First-principles data

Crystal; Space group; Case; Functional; Remark; V/N [A^3/atom]; observed
Zn2Sn2As3Sb; C2; -0.8% biaxial strain in the (001) plane; PBEsol; -; 26.2; -
orthorhombic Sr₂HfS₄; #55; -1% uniaxial strain along [010]; r2SCAN; -; 24.9; -
rhombohedral Y₂Ge; #166; -; LAK; -; 31.3; -
trigonal RbHgScF₆; #149; -; HSE06; -; 19.7; -
orthorhombic Cu₂CdGeS₂Se₂; #42; -3.6% biaxial strain in the (001) plane; r2SCAN; -; 20.8; -
orthorhombic ordered Mg₀.₅Zn₀.₅O; #31; -; LDA; -; 12.0; -
NbTaB2; Pmc21; -; SG4; -; 11.2; -
trigonal Ni₂CuGa₃; #164; -; r2SCAN; -; 12.3; -
rhombohedral KGaSbH; #160; -; LDA; -; 23.9; -
Pb2Fe2OS2F2; I4/mmm; at 6 GPa; r2SCAN; -; 15.5; -
tetragonal HfZrIn; #129; -3.6% biaxial strain in the (110) plane; PBEsol; -; 21.2; -
rhombohedral AgCuAl₂; #160; -; EAM (force field); doubtful: it relaxed to a cell whose proportions differ from the given one's by over 8%; 15.7; -
tetragonal LaNiSiN; #129; -; PBEsol; -; 14.9; -
fluorite-type BaBr2; Fm-3m; -; PET-OMat-S+D3(BJ) (machine-learned potential); -; 38.0; BaBr2 (Pnma): volume 33.90 Å³/atom (diffraction)
tetragonal ordered Sn₀.₁₂₅Si₀.₈₇₅; #121; -; PBEsol; -; 21.5; -
rhombohedral CaZn₂Si; #166; -; PBEsol; -; 19.4; -